First-principles data

La2Cu2O5 (C2/c); DFT (r2SCAN); volume per atom 12.9 A^3/atom [observed: La2Cu2O5 (Pbam): volume 12.52 Å³/atom (296 K, diffraction)]
tetragonal Ga₃La₂MgZn₄(001) (P-4m2, #115), a half layer of Zn termination above La; DFT (r2SCAN); electron work function 3.69 eV